Simulation summary

| crystal | symmetry | system | experiment | method | remark | result |
|---|---|---|---|---|---|---|
| CaGaSiH | P3m1 | - | - | r²SCAN | - | ΔHf -0.46 eV per atom |
| copper gold rhodium oxide (CuAu₂RhO₄) | R-3m | - | - | r²SCAN | - | average volume per atom 12.3 Å³ per atom |
| thallium thorium chloride (Tl₂ThCl₆) | Fm-3m | - | - | HSE06 | - | calculated direct band gap 5.16 eV |
| Tl₃BS₃ | P2₁/m | - | volume 24.98 Å³/atom (diffraction) | PBE | - | average volume per atom 28.1 Å³ per atom |
| cesium cobalt iron oxide (CsCoFeO₄) | P6₃ | - | - | r²SCAN | - | calculated VBM–CBM gap 1.14 eV |
| cadmium telluride | Fddd | - | CdTe (F-43m): volume 34.01 Å³/atom (diffraction) | PBE | - | average volume per atom 47.5 Å³ per atom |
| sodium magnesium aluminum oxide (NaMgAlO₃) | C2/m | - | - | HSE06 | - | calculated direct band gap 6.55 eV |
| intermetallic V₃Re | Fm-3m | - | - | r²SCAN | the magnetic order is undecided | maximum atomic magnetic moment μ_max 0.15 μB; spontaneous magnetization 0.04 T; absolute spin polarisation at the Fermi level 10 %; energy gain of the FM state over the most stable alternative spin configuration 0.0 meV per magnetic atom |
| antifluorite dicalcium germanide | - | temperature: 900, doping: 20 | - | r2SCAN's bands with HSE06's correction to the gap (with spin-orbit coupling) | - | calculated Eg with SOC (negative values indicate band overlap) 1.01 eV |
| intermetallic BaCdAl | Pnma | - | - | r2SCAN+rVV10 | - | average volume per atom 28.8 Å³ per atom |
| lead tin fluoride (Pb₂SnF₆) | P2₁ | - | - | PBEsol | - | average volume per atom 16.9 Å³ per atom |
| scandium tantalum rhenium carbide (Sc₂TaReC₄) | Immm | - | - | PBE | - | average volume per atom 11.4 Å³ per atom |